Computed values

compound & symmetry & system & theory & remark & result & expt. \\
\hline
tetragonal magnesium cadmium zinc telluride (Mg$_2$CdZnTe$_4$) & I-42m, tetragonal & - & GGA-PBEsol & without LO-TO splitting & maximum zone-center phonon frequency (no LO-TO splitting) 263 cm^-1 & - \\
tetragonal PtAgCuAl intermetallic & P4$_2$/mmc, tetragonal & - & SevenNet-0 (machine-learned potential) & without LO-TO splitting & maximum zone-center phonon frequency (no LO-TO splitting) 296 cm^-1 & - \\
tetragonal manganese carbide (Mn$_2$C) & I4/mcm, tetragonal & fixed Mn$_2$B cell & PBEsol+DMFT & - & largest local d moment surviving at long times in the paramagnet 0.702 Bohr magnetons; largest unscreened (instantaneous) d-shell local moment 2.085 Bohr magnetons; quasiparticle mass enhancement factor m*/m$_b$ 1.838 & - \\
rhombohedral Ti$_3$Mo$_3$PtAl intermetallic & R3, rhombohedral & - & PET-MAD-S 1.6 (machine-learned potential) & - & bulk elastic modulus 179 GPa & - \\
tetragonal V$_3$TaRu$_2$ intermetallic & P4/mmm, tetragonal & - & GGA-PBEsol & - & formation energy from the elements -0.20 eV per atom & - \\
orthorhombic ZrGe$_2$C$_3$ & Imm2, orthorhombic & fixed ZrSi$_2$C$_3$ cell & vdW-DF2 & - & theoretical direct band gap 0.896 eV & - \\
Pt2Pd2Mg & Immm & on the lattice of Pt2Pd2Zn & PET-OMat-S (machine-learned potential) & without LO-TO splitting & maximum zone-center phonon frequency (no LO-TO splitting) 290 cm^-1 & - \\
rhombohedral Ga$_2$Al$_2$P$_3$Sb & R3m, rhombohedral & - & r²SCAN & doubtful: the gap is so narrow that the bands may be inverted & hole eff. mass (directional harmonic avg.) 0.261 m₀ & - \\
orthorhombic HfTa$_2$W$_3$ intermetallic & Cmm2, orthorhombic & - & DFT-LDA & - & formation energy from the elements 0.03 eV per atom & - \\
CaAuZn2Pb & I4mm & - & MACE-MPA-0 (machine-learned potential) & without LO-TO splitting & maximum zone-center phonon frequency (no LO-TO splitting) 141 cm^-1 & - \\
cubic magnesium mercury telluride (Mg$_3$HgTe$_4$) & P-43m, cubic & - & GGA-PBEsol & doubtful: two programs disagree under PBEsol & κ$_l$,avg (300 K) 2.251 W m-1 K-1 & - \\
cubic Cs$_2$RbPF$_6$ & Fm-3m, cubic & fixed Cs$_2$RbAsF$_6$ cell & SOGGA & - & theoretical energy band gap 3.78 eV & - \\
tetragonal ditantalum silicide (Ta$_2$Si) & I4/mcm, tetragonal & (110) in-plane biaxial strain of +1.2% & r²SCAN & - & out-of-plane strain normal to (110) -0.849 % & - \\
isoferroplatinum (FePt$_3$) & - & -1.5% [110] uniaxial strain & r²SCAN & not the ground state & lowest optical phonon frequency at Γ (imaginary shown as negative) 102.7 cm^-1 & - \\
orthorhombic La$_6$InSn$_3$ intermetallic & Pmm2, orthorhombic & - & GGA-PBEsol & without LO-TO splitting & maximum zone-center phonon frequency (no LO-TO splitting) 156 cm^-1 & - \\
A15 V$_3$Pt & Pm-3n, cubic & -1.5% [110] uniaxial strain & r²SCAN+SOC & - & average DOS within approximately ±0.2 eV of the Fermi level 1.299 states/eV per atom; strain energy per atom 2.585 meV atom⁻¹; uniaxial stress (+ tensile, − compressive) -4.149 GPa & - \\
K2Na2HfTe4 & C222 & - & r²SCAN & without LO-TO splitting & maximum zone-center phonon frequency (no LO-TO splitting) 225 cm^-1 & - \\
AuF2 & Cmce & -2% uniaxial strain along [001] & rVV10 & without LO-TO splitting & maximum zone-center phonon frequency (no LO-TO splitting) 455 cm^-1 & - \\
AgZn2Al & I-4m2 & - & GGA-PBEsol & - & lowest optical phonon frequency at Γ (imaginary shown as negative) 107.4 cm^-1; ab-plane electron-phonon resistivity at 300 K 7.644 uOhm cm; e-ph resistivity at 300 K (I ∥ c) 9.446 uOhm cm; electron-phonon coupling strength λ 0.553; conduction-electron mean free path at 300 K 9.954 nm & - \\
triclinic lutetium gold oxide (Lu$_3$AuO$_6$) & P-1, triclinic & - & N12 & - & lowest optical phonon frequency at Γ (imaginary shown as negative) 90.44 cm^-1 & - \\
monoclinic Ba$_2$AuIn$_3$ intermetallic & Cm, monoclinic & (001) in-plane biaxial strain of -3% & GGA-PBEsol & - & average DOS within approximately ±0.2 eV of the Fermi level 0.684 states/eV per atom; strain energy per atom 12.24 meV atom⁻¹; mean in-plane stress σ$_∥$ (positive = tensile) -2.338 GPa & - \\
triclinic VNICl$_3$ & P-1, triclinic & - & r²SCANh & - & theoretical direct band gap 2.019 eV & - \\
Hf2CTe & R-3m & - & GGA-PBEsol & - & Poisson's ratio (Voigt–Reuss–Hill average) 0.249; longitudinal sound speed in the polycrystalline material 4.773 km/s; v$_t$ (polycrystal) 2.759 km/s; Debye temperature from elastic constants 352.4 K & - \\
monoclinic bismuth(III) selenide (Bi$_2$Se$_3$) & P2$_1$/m, monoclinic & (100) in-plane biaxial strain of -4.5%, no out-of-plane cell relaxation & GGA-PBEsol & without LO-TO splitting & maximum zone-center phonon frequency (no LO-TO splitting) 187 cm^-1 & unstrained Bi2Se3 (rhombohedral, R-3m): highest zone-centre phonon = 174 cm⁻¹ (Raman spectroscopy) \\